When NiBiSe (P2<sub>1</sub>3, cubic) (species: O2) is calculated with r²SCAN+rVV10, the energy release (−ΔE) on reactive uptake of O<sub>2</sub> is 4.81 eV per molecule and the first-step O<sub>2</sub> uptake by mass is 0.8 %. We ran HSEsol on HgAg<sub>2</sub>SiTe<sub>4</sub> (I-4, tetragonal) and found that its magnetization M is 0.0 μ_B/atom. We ran r²SCANh on LBO (LiB<sub>3</sub>O<sub>5</sub>) and found that its calculated direct band gap is 8.12 eV, its density is 2.50 g/cc and its formation energy ΔE<sub>cp</sub> relative to the most competing phases is -2 meV atom⁻¹. Experiment gives it a band gap of 7.78 eV (298 K, direct) and a density of 2.47 g/cm³ (single crystal, X-ray density, X-ray diffraction). We ran r2SCAN on the (20-1) face of AlYSe<sub>3</sub> (Pm, monoclinic) (remark: may be polar) and found that its surface energy is 0.3 J/m^2. When InHfPd<sub>2</sub> (Fm-3m, cubic) is calculated with r2SCAN, the elastic shear modulus is 38.6 GPa and the modulus of elasticity is 107 GPa. When Be<sub>5</sub>Te<sub>3</sub>Se<sub>2</sub> (I-4m2, tetragonal) is calculated with r2SCAN, the B<sub>0</sub> is 66 GPa. We ran r2SCAN on GaBe<sub>2</sub>CuSe<sub>4</sub> (I-42m, tetragonal) and found that its a-axis lattice thermal conductivity at 300 K (r2SCAN, phonon BTE) is 17.75 W m⁻¹ K⁻¹, its BTE-calculated b-direction phonon thermal conductivity κ<sub>ph</sub> at 300 K in r2SCAN is 17.75 W m⁻¹ K⁻¹, its r2SCAN BTE lattice thermal conductivity along c at 300 K is 15.29 W m⁻¹ K⁻¹, its phonon mean free path at 50% cumulative lattice thermal conductivity at 300 K (BTE, r2SCAN) is 176.3 nm, its mean κ<sub>lat</sub> at 300 K with no phonon–isotope scattering (r2SCAN phonon BTE) is 17.65 W m⁻¹ K⁻¹ and its 4ph scattering rate Γ<sub>4ph</sub> normalised by the total rate for heat-carrying modes at 300 K (BTE with r2SCAN force constants) is 9.1 %. We ran linear response in r²SCAN on Sr4Ga3Ge (Pmm2) and found that its total EPC strength is 0.51. We ran HSE06 on Bi4Te3S3 (R3m) (remark: without spin-orbit coupling) and found that its calculated energy gap is 0.7 eV. Measurements on Bi2Te1.5S1.5 (alloy, R-3m) find a band gap of 0.2 eV (ARPES at 10-80 K). We ran HSE06 on HgZnO2 (R-3m) and found that its average effective mass of the heavier carrier (HSE06) is 1.229 m₀. We ran r2SCAN on Sr2Ag5ScS6 (C2/m) and found that its elastic shear modulus is 19 GPa and its modulus of elasticity is 52 GPa. We ran r2SCAN on LiNdTi2O6 (Pmc21) and found that its density is 5.06 g/cc and its formation energy ΔE<sub>cp</sub> relative to the most competing phases is 13 meV atom⁻¹.